Simulation summary

Measurements on bulk Bi2S1.5Te1.5 (alloy, R-3m) find a band gap of 0.2 eV (ARPES at 10-80 K). A two-dimensional crystal of ordered Bi<sub>2</sub>S<sub>1.5</sub>Te<sub>1.5</sub> in C2/m (1L) was studied in DFT-LDA, where its calculated band gap equals 0.43 eV.